r²SCAN predicts that NbSbO4 (space group Pna21) has an E_coh of 5.69 eV atom⁻¹. SCAN gives C15 NbCr2 (space group Fd-3m) a mean atomic volume of 13.7 Å³/atom. As measured, NbCr2 (Fd-3m) has a volume of 14.13 Å³/atom (diffraction). PBE gives IrCaO3 (space group Cmcm) a mean atomic volume of 11.6 Å³/atom. When it is measured, the volume is 11.30 Å³/atom (100 K, diffraction). BLYP predicts that buetschliite (K2CaC2O6) has a lattice parameter along the a axis of 5.470 angstrom and a unit cell dimension c of 18.939 angstrom. Experiment gives K2CaC2O6 (R-3m) a = 5.38, c = 18.12 Å (diffraction). vdW-DF-cx gives 1T-PtS2 (space group P-3m1) a mean atomic volume of 17.6 Å³/atom. When it is measured, the volume is 18.26 Å³/atom (diffraction). HSEsol gives NaBH4 (space group P42/nmc) a calculated band-gap energy of 7.37 eV. r²SCAN gives rock-salt NaBr (space group Fm-3m) a stiffness matrix element C33 of 47.3 GPa, a stiffness matrix element C44 of 10.9 GPa and a stiffness matrix element C66 of 10.9 GPa. In the lab, NaBr (Fm-3m) shows a C44 of 9.7 GPa (rock-salt, single crystal, 293 K). HSE06+D3 gives BiSeI (space group Pnma) a lattice parameter along the a axis of 8.511 angstrom, a lattice parameter b of 4.161 angstrom and a unit cell dimension c of 10.336 angstrom. As measured, it has a = 8.707, b = 4.22, c = 10.584 Å (on the paper's own axes). DD-RSH-CAM with spin-orbit coupling predicts that Cu2PbO2 (space group C2/c) (at the r2SCAN geometry) has a calculated direct band gap of 1.93 eV. Experimentally, Cu2PbO2 (C2/c) has a band gap of 1.7 eV (powder, optical measurement). rev-vdW-DF2 gives Mg3Al2Si3O12 (space group Ia-3d) a calculated band-gap energy of 5.10 eV. When it is measured, the band gap is 8.7 eV (pyrope, 300 K, normal-incidence specular reflectance). revTPSS gives siderite (FeCO3) a stiffness matrix element C33 of 136 GPa, a stiffness matrix element C44 of 42.1 GPa and a stiffness matrix element C66 of 55.2 GPa. As measured, it has a C33 of 125 GPa (by Brillouin spectroscopy), a C44 of 41 GPa (by Brillouin spectroscopy) and a C66 of 59 GPa (give or take 3, by Brillouin spectroscopy). r²SCAN gives Zr2Ag (space group I4/mmm) an E_coh of 4.85 eV atom⁻¹. rev-vdW-DF2 predicts that CsCl-type PdLu (space group Pm-3m) has a lattice parameter along the a axis of 3.415 angstrom. In experiments on it, a = 3.415 Å (diffraction). r²SCAN predicts that γ-CuBr (remark: of the electrons alone, at long wavelengths) has a refractive index of 2.26 and a birefringence of 0.000. Experimentally, it has a refractive index of 2.117 (at 589.3 nm). PBEsol gives LuCoC2 (space group Amm2) a local spin moment on Co of 0.00 Bohr magnetons. RPBE predicts that alpha-TaBiO4 has a calculated direct band gap of 3.12 eV. Experimentally, TaBiO4 (P-1) has a band gap of 2.77 eV (powder, UV-visible diffuse reflectance). revPBE gives chalcopyrite GaAgSe2 a stiffness matrix element C33 of 55.8 GPa, a stiffness matrix element C44 of 22.8 GPa and a stiffness matrix element C66 of 24.6 GPa. As measured, it has a C33 of 70.7 GPa (inelastic neutron scattering), a C44 of 21.2 GPa (inelastic neutron scattering) and a C66 of 24.7 GPa (inelastic neutron scattering). vdW-DF-cx predicts that orthorhombic TiYO3 has a net magnetic moment μ of 0.20 Bohr magnetons per atom. Experiment gives it a saturation moment per atom of 0.16 μB (orthorhombic GdFeO3-type perovskite, single crystal, magnetometry). r²SCAN gives V2Ba3O8 (space group R-3m) (remark: the highest of several in any direction) a wavenumber of the LO mode at the zone centre of 935 cm-1. revPBE gives RbPb2Br5 (space group I4/mcm) a calculated direct band gap of 3.14 eV. When RbPb2Br5 (I4/mcm) is measured, the optical gap is 3.51 eV (tetragonal layered, powder, optical absorption spectroscopy). PBE predicts that NiCO3 (space group R-3c) has a local spin moment on Ni of 1.55 Bohr magnetons. Measurements on it find an ordered moment of 1.9 μB (for Ni, at 4.5 K, by neutron diffraction, on a powder). rVV10 gives CrCl2 (space group Pnnm) (remark: in its own antiferromagnetic order) a net magnetic moment μ of 0.00 Bohr magnetons per atom. B3LYP gives full-Heusler SnVNi2 a local spin moment on V of 2.02 Bohr magnetons. LDA gives chalcopyrite GaCuSe2 (space group I-42d) a calculated direct band gap of 0.17 eV. When it is measured, the band gap is 1.7 eV (experimental value quoted from Samanta). PBEsol predicts that In2MgS4 (space group Imma) has a lattice parameter along the a axis of 7.623 angstrom, a lattice parameter b of 7.545 angstrom and a unit cell dimension c of 10.684 angstrom. vdW-DF-cx predicts that InHf2C MAX phase has a longitudinal sound velocity of 4.86 km s⁻¹, a transverse sound velocity vt of 2.92 km s⁻¹ and a Debye temperature TD of 372 K. Measurements on InHf2C (P63/mmc) find a Debye temperature of 330 K (211 MAX phase, calorimetric). r2SCAN+D4 predicts that GdAs (space group Fm-3m) (remark: in its own antiferromagnetic order) has a net magnetic moment μ of 0.00 Bohr magnetons per atom. r2SCAN+D3 predicts that Cs2HfF6 (space group P-3m1) has a lattice parameter along the a axis of 6.351 angstrom and a unit cell dimension c of 4.940 angstrom. As measured, Cs2HfF6 (P-3m1) has a = 6.39, c = 5 Å (diffraction). HSEsol gives chalcopyrite GaCuS2 a static relative permittivity of 8.7. In experiments on GaCuS2 (I-42d), the static permittivity is 7.6. rVV10 gives ReSi (space group P213) a mean atomic volume of 14.1 Å³/atom. Experiment gives it a volume of 13.61 Å³/atom (diffraction). BEEF-vdW, with its ensemble's spread gives B19 PtMo a ΔHf of -0.29 eV atom⁻¹. LDA predicts that TaAlCa2O6 (space group P21/c) has a ΔHf of -3.47 eV atom⁻¹.